1. CaNi₂P₂ [I4/mmm, #139]: MACE-MPA-0 (machine-learned potential) cell volume per atom 14.3 Å³ per atom
2. NiCu [P4/mmm], on the lattice of IrCu: r²SCAN density of states within about 0.2 eV of the Fermi energy 1.200 states/eV per atom, average electron speed at the Fermi level 2.894 10⁵ m/s, spin polarisation of the electronic states near the Fermi level -69.32 %, maximum atom-resolved spin moment 0.524 Bohr magnetons
3. CsCl-type RuGa: r²SCAN bulk modulus B 226 GPa
4. AlB2-type YB2 [P6/mmm]: GGA-PBEsol (remark: without LO-TO splitting) ω_max(Γ) 626 cm^-1
5. D022 niobium trialuminide [I4/mmm, #139]: GGA-PBE cell volume per atom 16.0 Å³ per atom
6. ordered Mg₀.₇₅Zn₀.₂₅O [I4/mmm, #139], biaxially strained by +3.6% in the (001) plane, cell otherwise fixed: GGA-PBEsol average nearest-neighbor distance ⟨dNN⟩ 2.111 angstrom, minimum first-shell coordination distance d_min of O 2.096 angstrom, first-shell O bond distance (max.) 2.189 angstrom
7. hexagonal close-packed zinc metal, biaxial ε∥ = +1.2%, (0001) plane: r²SCAN c-axis resistivity–mean free path product 6.816 10⁻¹⁶ Ω m², energy relative to the unstrained structure 2.624 meV/atom, mean in-plane stress σ∥ (positive = tensile) 1.774 GPa
8. YGaN₂ [P4̄m2, #115], at 5 gigapascals: rSCAN cell volume per atom 14.2 Å³ per atom
9. hexagonal zinc monosulfide, +2.4% strain along [0001], no Poisson relaxation: GGA-PBE calculated energy gap 1.90 eV [observed: unstrained ZnS (2H, P63mc): band gap = 3.91 eV (2 K, gap at Gamma)]
10. zinc-blende AlAs [F-43m], +1.5% uniaxial strain along [001]: GW (G₀W₀@PBE) calculated Eg (direct) 2.878 eV [observed: unstrained AlAs (F-43m): smallest direct gap = 3.02 eV]
11. rock-salt barium monotelluride [Fm3̄m, #225], uniaxial strain ε = +1.5% along [110]: MACE-MPA-0 (machine-learned potential) energy relative to the unstrained structure 1.230 meV/atom, uniaxial stress (tension positive) 0.593 GPa
12. HfVWC₂ [R3m, #160]: PET-OMat-S (machine-learned potential) arithmetic mean of the Voigt and Reuss shear moduli 129.5 GPa, VRH Young's modulus 327.4 GPa, single-crystal elastic constant C11 416.1 GPa, single-crystal elastic constant C12 107.9 GPa, single-crystal elastic constant C13 152.6 GPa, single-crystal elastic constant C33 424.7 GPa
13. zircon (ZrSiO₄), at 20 gigapascals: GGA-PBEsol cell volume per atom 10.1 Å³ per atom [observed: ZrSiO4 (I41/amd) at ambient pressure: volume = 10.94 Å³/atom (diffraction)]
14. stishovite (SiO2) [P42/mnm]: TASK calculated energy gap 7.91 eV [observed: optical gap = 8.75 eV (single crystal, 290 K, optical absorption threshold)]
15. B2 ScPt [Pm-3m]: PBE+rVV10L cell volume per atom 17.8 Å³ per atom [observed: volume = 17.48 Å³/atom (diffraction)]
16. AgAuI₂ [I4/mcm, #140]: GGA-PBEsol density of states within about 0.2 eV of the Fermi energy 0.607 states/eV per atom